Compound, Space group, System, Functional, Result, expt.
Hg1 In2 Se4, "Fd-3m, #227", -, DFT-HSE06, theoretical minimum direct energy gap 0.64 eV; theoretical Eg (with SOC) 0.34 eV, Hg1 In2 Se4 (I-4): band gap = 1.45 eV; Hg1 In2 Se4 (I-4): band gap = 1.58 eV (experimental column of Table 2)
Pb2LuTaO6, P21/c, -, G0W0 with spin-orbit coupling, theoretical electronic band gap 3.92 eV, -
Pd1 Te3, "R-3m, #166", -, DFT-r2SCAN, shear elastic modulus 17 GPa; Young's modulus (Y) 46 GPa, -
Dy1 S6 Y3, "P2₁/m, #11", -, "the study of doping limits (r2SCAN+rVV10, against HSE06's band edges)", n-type Fermi-level pinning position below the conduction band edge -1.30 eV; p-type doping limit above the VBM 0.05 eV, -
Ag2 Cu1 O4, "I4₁/a, #88", -, r2SCAN+U+rVV10, mass per unit volume 7.11 g cm⁻³; E_compound − E_competing phases 78 meV per atom, -
C7 Ta6 Yb2, "P-3m1, #164", -, DFT-r2SCAN, mass per unit volume 13.19 g cm⁻³; E_compound − E_competing phases 48 meV per atom; cohesive energy 7.62 eV per atom; total density of states (TDOS) at EF 0.42 per eV per atom, -
La1 Li3 N2, "Ia-3, #206", -, PBE0, net magnetic moment μ 0.00 Bohr magnetons per atom, -
Cu1 Mg4 O5, "P2₁/m, #11", -, r2SCAN+U, incompressibility 154 GPa, -
Ba6 In4 Mg19, "F-43m, #216", -, DFT-r2SCAN, largest atomic magnetic moment 0.03 μ_B; spontaneous magnetization 0.01 T; abs(P(EF)) 0.00 %, -
La2 Ru2 Tm3, "C2/c, #15", "(100) face, alternative slab cut", DFT-r2SCAN, WF 2.76 eV, -
Sn2 Ta1, "Fddd, #70", (011) face, DFT-r2SCAN, WF 4.20 eV, -
B1 C1 Nd1 S1, "Cmce, #64", -, DFT-r2SCAN, heat of formation -1.21 eV per atom, -